DFT (PBEsol) predicts that Ag2CdGeSeTe3 (Aem2, no. 39) (Cm-ordered, unlike-pair fraction 42%) has a volume per atom of 30 A^3/atom.

DFT (PBEsol) gives LuTiZr6 (P-6m2, no. 187) a volume per atom of 22 A^3/atom.

PET-OMAD-S (machine-learned potential) predicts that dimanganese boride (Mn2B) (I4/mcm, no. 140) has a volume per atom of 8 A^3/atom. Measurements on it find a volume of 9.29 Å³/atom (diffraction).

SevenNet-0 (machine-learned potential) gives Mn5CoSn6 (Immm, no. 71) a volume per atom of 19 A^3/atom.

DFT (PBEsol) gives Zr3TiSe8 (Cmmm) a volume per atom of 25 A^3/atom.

HSE06 hybrid DFT predicts that Ti2PtCuAl2 (P-6m2, no. 187) (-0.8% [1-100] uniaxial strain) has a volume per atom of 15 A^3/atom.

DFT-LDA gives SnGeSe2 (R-3m) a volume per atom of 24 A^3/atom.

EAM (force field) predicts that Fe5Co2Ni (Cmm2, no. 35) (-2% [100] uniaxial strain) has a volume per atom of 11 A^3/atom.